Li<sub>3</sub>SbS<sub>4</sub> in P-43m, #215 by r²SCAN → bulk modulus B<sub>0</sub> 10 GPa
WIn<sub>2</sub>O<sub>6</sub> in P4<sub>2</sub>/mnm, #136, (001) biaxial strain, ε = +1% by PET-MAD-S 1.6 (machine-learned potential) → lowest optical phonon frequency at Γ (imaginary shown as negative) 66.73 cm⁻¹
BaCaCr$_2$O$_6$ in P4/mmm, NSP calculation by GGA-PBE (remark: doubtful: it includes the strain energy of another functional's geometry) → E − E(FM start) 210.5 meV per Cr atom
VN in P-62m, #189 by PET-OMat-S (machine-learned potential) → average volume per atom 9 Å³ per atom [experiment: VN (Fm-3m): volume 8.77 Å³/atom (diffraction)]
In<sub>2</sub>SeS in Pmn2<sub>1</sub>, #31, (001) biaxial strain, ε = +0.8% by MACE-MPA-0 (machine-learned potential) → energy relative to the unstrained structure 0.411 meV per atom, average in-plane stress (tensile positive) 0.294 GPa
Al<sub>4</sub>ScYN<sub>6</sub> in Cm, #8, (001) biaxial strain, ε = +1.5% by GGA-PBE → reciprocal of the direction-averaged inverse hole effective mass 0.508 mₑ, energy relative to the unstrained structure 3.527 meV per atom, average in-plane stress (tensile positive) 3.815 GPa
cubic perovskite GaLaO<sub>3</sub> by MACE-MPA-0 (machine-learned potential) (remark: without LO-TO splitting) → highest optical phonon frequency at Γ 611 cm⁻¹
B<sub>3</sub>Al<sub>2</sub>Sb<sub>5</sub> in I-4m2, #119, (001) biaxial strain, ε = -0.5% by GGA-PBE (remark: doubtful: the gap is so narrow that the bands may be crossed or inverted) → calculated band gap 0.1 eV